monoclinic KNaNi2O4 (potassium sodium nickel oxide) [#12], pH: 13 by a Pourbaix diagram (r2SCAN+U, with tabulated energies of ions and oxides) -> Pourbaix decomposition energy at pH 13 and 1.23 V 0.28 eV atom⁻¹, fraction of non-O, non-H atoms dissolved or released as gas at pH 13 and 1.23 V 50 %, volume of O-bearing solid corrosion products normalized to the volume of material consumed (pH 13, 1.23 V) 0.7